Computed values

formula  symmetry  system  functional  result  lab value
CoFeV2  Fm-3m, cubic  -  r2SCAN+rVV10  theoretical density 7.58 g/cm3; formation energy ΔE_cp relative to the most competing phases 114 meV per atom; atomisation energy per atom 5.00 eV per atom; D(E_F) 0.87 per eV per atom  -
ordered In0.5Al0.5F2  P4/mbm, tetragonal  -  HSE06  calculated energy band gap 3.72 eV  -
CsBPO4F  P3  -  HSEsol  magnetization M 0.00 μB/atom  -
Pd4AgNa7Te8  Cm, monoclinic  -  r2SCAN+rVV10  bulk modulus 32 GPa  -
Mn2SiO4  I-42d  (110) surface  r2SCAN  E_vac − E_VBM 5.77 eV  -
LiAlTiO4  Imma  -  r2SCAN  shear modulus μ 93 GPa; elastic modulus 231 GPa  -
FeTe4  P2_1/c, monoclinic  spin polarization neglected  r2SCAN+rVV10  theoretical density 7.29 g/cm3; atomisation energy per atom 2.95 eV per atom; D(E_F) 0.61 per eV per atom  -
Mo2Ni3N4  R-3m, rhombohedral  -  r2SCAN  E_f -0.08 eV per atom  -
ZrHPO4F2  Pma2, orthorhombic  -  r2SCAN+rVV10  theoretical density 3.53 g/cm3; atomisation energy per atom 5.65 eV per atom  -
AlMn3B  Pm-3m, cubic  double counting: fixed, bands: pbesol, kelvin: 600  PBEsol+DMFT at 600 K with a fixed double counting, paramagnetic  calculated paramagnetic-phase band gap from dynamical mean-field theory 0.0 eV; maximum persistent local magnetic moment along one axis in the paramagnetic state (DMFT) 2.50 Bohr magnetons; largest unscreened (instantaneous) local moment along one axis within DMFT 2.96 Bohr magnetons  -
AlFe3Ti2  P6_3/mmc, hexagonal  -  r2SCAN  shear modulus μ 86 GPa; elastic modulus 214 GPa  -
MnNiMgO4  Cmmm, orthorhombic  -  r2SCAN+U  maximum on-site magnetic moment 2.66 Bohr magnetons; μ_0M 0.00 T; energy of the lowest non-ferromagnetic order relative to the ferromagnetic state -25 meV per magnetic atom  -
scandium mononitride (ScN)  Immm, orthorhombic  spin polarization neglected  r2SCAN  volume per atom 12.2 Å³/atom  ScN (Fm-3m): volume 11.46 Å³/atom (diffraction)
ordered Sn0.25Ge0.25Si0.5  I-42d, tetragonal  -  r2SCAN  E_f 0.10 eV per atom  -
PbGa6ZnAs8(211) slab  F-43m, cubic  -  r2SCAN  E_surf 0.78 J m-2  -
CoFe3O6  R3  -  r2SCAN  theoretical density 5.57 g/cm3; formation energy ΔE_cp relative to the most competing phases 41 meV per atom; atomisation energy per atom 5.13 eV per atom  -